First-principles data

Q: What does DFT-r2SCAN give for rhombohedral NbNBr [No. 166]?
A: The magnetic moment per atom is 0.00 μ_B/atom.

Q: What does r2SCAN+rVV10 give for monoclinic Pb2PtI6 [No. 14]?
A: The V/N is 36.0 Å³/atom.

Q: What does DFT-r2SCAN give for cubic TiVRh6 [No. 225]?
A: The calculated Eg is 0.00 eV.

Task: estimate the r2SCAN+U result for monoclinic NaCrO(SO4) [No. 15].
Answer: largest site-resolved magnetic moment 2.20 μ_B, spontaneous magnetization 0.00 T and energy gain of the FM state over the most stable alternative spin configuration -65 meV per magnetic atom

Q: What does r2SCAN+rVV10 give for ReF4 [P2/c]?
A: The ρ is 6.37 g/cm3, the energy above the convex hull of competing phases is 79 meV atom⁻¹ and the E_coh per atom is 4.44 eV per atom.
As measured, ReF4 (tetragonal) has a density of 7.49 g/cm³ (298 K).

Q: What does DFT-r2SCAN give for Sr3SiO5 [P4/ncc] (no spin)?
A: The calculated smallest direct gap is 4.67 eV.

Q: What does DFT-r2SCAN give for monoclinic KLaPdO3 [No. 12]?
A: The V/N is 16.1 Å³/atom.
In the lab, it shows a volume of 15.97 Å³/atom (294 K, diffraction).

Task: estimate the DFT-r2SCAN result for orthorhombic NaAuSn [No. 62].
Answer: E_f -0.39 eV per atom

Q: What does DFT-r2SCAN give for FeRh3 [I4/mmm]?
A: The E_f is -0.09 eV per atom.

Task: estimate the DFT-HSE06 result for beta-calcium borohydride [No. 84].
Answer: E_f -0.37 eV per atom

Q: What does r2SCAN+D4 give for monoclinic P2NBrCl6 [No. 15]?
A: The V/N is 28.4 Å³/atom.

Task: estimate the DFT-r2SCAN result for trigonal Gd3C2F [No. 164].
Answer: E_f -1.25 eV per atom